First-principles data

r2SCAN+U predicts that Ba2NiTe4O10Cl2 (P-1, no. 2) (T/K = 600) has a κ-weighted median phonon group velocity for transport along the most conductive direction of 1.6 km/s and a median relaxation time τ of the heat carriers in the direction of maximum thermal conductivity of 3.2 ps.
r2SCAN and HSE06 gives Ba2CuO2F2 (I4/mmm, no. 139) a total (electronic + ionic) dielectric constant of 12.
HSE predicts that C40 CrSi2 has a high-frequency dielectric constant ε_∞ of 23.5, a n of 4.85, a birefringence of 0.462, a sub-gap reflectivity R of 0.433 and an electronic polarisability of 7.32 Å³ per formula unit. In experiments on it, the electronic permittivity is 30 (optical reflectivity). In experiments on CrSi2 (P6222), the refractive index is 0.946 (at 163.1 nm, polycrystalline film, synchrotron ellipsometry).
HSE predicts that Ba4Sb2O9 (P63/m, no. 176) has a high-frequency dielectric constant ε_∞ of 3.36, a n of 1.83, a birefringence of 0.046, a sub-gap reflectivity R of 0.086 and an electronic polarisability of 27.9 Å³ per formula unit.